Computed values

We ran DFT (PBEsol) on the WNiO4 (010) surface (P21/c, no. 14) (7.0 Å thick layer) and found that its maximum spin magnetic moment on a single atom is 1.507 μB. We ran DFT (r2SCAN) on In5Cu10B5AsS19 (P1, no. 1) and found that its maximum spin magnetic moment on a single atom is 0.151 μB. When a La_Sr center in double perovskite NbCoSr2O6 (Fm-3m, no. 225) (1 in every 8 substituted) is calculated with DFT (r2SCAN), the maximum spin magnetic moment on a single atom is 2.990 μB. We ran vdW-DF on a 2D form of CrSCl (Pmmn, no. 59) (1-layer-thick film) and found that its maximum spin magnetic moment on a single atom is 3.093 μB. When FeLa2MgO6 (R-3, no. 148) is calculated with hybrid DFT (HSE06) (remark: doubtful: the run may have ended in a false, metastable or unconverged electronic or spin state), the maximum spin magnetic moment on a single atom is 1.859 μB. We ran LDA+U on the PuCs2O2Cl4 (001) surface (C2/m, no. 12) (17.7 Å thick layer) and found that its maximum spin magnetic moment on a single atom is 1.714 μB. When the VGeO4 (110) surface (I41md, no. 109) (6.6 Å thick layer) is calculated with hybrid DFT (HSE06), the maximum spin magnetic moment on a single atom is 1.043 μB. When a V_Mo (q = 0) center (next to 5 S and 1 Te) in a sheet of Mo4S5Se2Te (36-atom host supercell) is calculated with DFT (r2SCAN), the maximum spin magnetic moment on a single atom is 0.331 μB. We ran hybrid DFT (HSE06) on the V2Cu2O7 (010) surface (Fdd2, no. 43) (5.1 Å thick layer) (remark: not the ground state) and found that its maximum spin magnetic moment on a single atom is 0.727 μB. When a neutral Cu interstitial in LaBSiO5 (P31) (24-atom cell) is calculated with hybrid DFT (HSE06) (remark: doubtful: the result may have an error that comes from the set-up or the analysis), the maximum spin magnetic moment on a single atom is 0.085 μB. When the ZrCuF6 (001) surface (C2/m, no. 12) (8.3 Å thick layer) is calculated with hybrid DFT (HSE06) (remark: doubtful), the maximum spin magnetic moment on a single atom is 0.867 μB. We ran HISS on NiIrO4 (P2/c, no. 13) and found that its maximum spin magnetic moment on a single atom is 1.586 μB. In the lab, NiF2 (P42/mnm) shows an ordered moment of 2 μB (rutile, for Ni). We ran r2SCAN+rVV10 on rutile NiF2 (P42/mnm, no. 136) and found that its maximum spin magnetic moment on a single atom is 1.738 μB. When the IrBaSbO6 (11-20) surface (P312, no. 149) (8.0 Å thick layer) is calculated with hybrid DFT (HSE06), the maximum spin magnetic moment on a single atom is 0.594 μB. We ran hybrid DFT (HSE06) on the CrSnAgSe3 (010) surface (Cmcm, no. 63) (14.4 Å thick layer) and found that its maximum spin magnetic moment on a single atom is 3.138 μB. When MnCo4Ga3 (R-3m) is calculated with DFT (r2SCAN), the maximum spin magnetic moment on a single atom is 3.366 μB. When a Ru_Ti center in lithium niobate-type TiMgO3 (1 in every 8 substituted) is calculated with MGGAC (remark: doubtful: differences from other cells or methods may come from unequal k-meshes, smearings or other settings), the maximum spin magnetic moment on a single atom is 1.513 μB. We ran DFT (r2SCAN) on NiMg2Br6 (C2/m, no. 12) and found that its maximum spin magnetic moment on a single atom is 1.552 μB. When the GaFeCsF6 (11-20) surface (P312, no. 149) (10.8 Å thick layer) is calculated with HISS, the maximum spin magnetic moment on a single atom is 3.630 μB. When MnK2I5 (I4mm, no. 107) is calculated with HISS, the maximum spin magnetic moment on a single atom is 4.420 μB. Experimentally, ScNdO3 (Pnma) has an ordered moment of 2.07 μB (for Nd, 0.5 K, powder neutron diffraction). We ran SCAN+rVV10 on perovskite ScNdO3 and found that its maximum spin magnetic moment on a single atom is 2.602 μB. When W substituting for As in H6AsNO4 (I-42d) (1 in 4) is calculated with TASK (remark: doubtful: the cell's symmetry or starting geometry may have kept it from a lower structure), the maximum spin magnetic moment on a single atom is 0.009 μB. Experiment gives PrMn2Ge2 (I4/mmm) an ordered moment of 3.23 μB (for Mn, 10 K, neutron diffraction). We ran DFT (PBEsol) on PrMn2Ge2 (I4/mmm) and found that its maximum spin magnetic moment on a single atom is 1.815 μB. We ran hybrid DFT (HSE06) on the (110) surface of TiFeIrGa (F-43m) (4.2 Å film) (remark: doubtful) and found that its maximum spin magnetic moment on a single atom is 2.890 μB. We ran rev-vdW-DF2 on a 2D form of rhombohedral CrCl3 (2 ML) and found that its maximum spin magnetic moment on a single atom is 2.843 μB. When Heusler Co2FeGe is calculated with rMS-RPBEl, the maximum spin magnetic moment on a single atom is 3.035 μB. We ran DFT (r2SCAN) on a V_Ba (q = 0) center in CdBaS2 (Pnma, no. 62) (32-atom host supercell) and found that its maximum spin magnetic moment on a single atom is 0.306 μB. We ran hybrid DFT (HSE06) on the (110) surface of Ba2HoTaO6 (Fm-3m) (11.9 Å film) and found that its maximum spin magnetic moment on a single atom is 3.942 μB. When a sheet of orthorhombic CuGeO3 (Pmma) (2 layers) is calculated with r2SCAN+D3(BJ) (remark: not the ground state), the maximum spin magnetic moment on a single atom is 0.673 μB. We ran DFT-LDA on a 2D form of Pt2VSSe5 (Cm, no. 8) (2 ML) and found that its maximum spin magnetic moment on a single atom is 1.147 μB. We ran DFT (PBEsol) on TaCrSr2O6 (I4/m, no. 87) (remark: not the ground state) and found that its maximum spin magnetic moment on a single atom is 2.383 μB. When TaFeBa2O6 (Fm-3m, no. 225) is calculated with rMS-RPBEl (remark: not the ground state; doubtful: the cells may be in different spin or electronic states, so their differences needn't come from the stated change), the maximum spin magnetic moment on a single atom is 0.860 μB.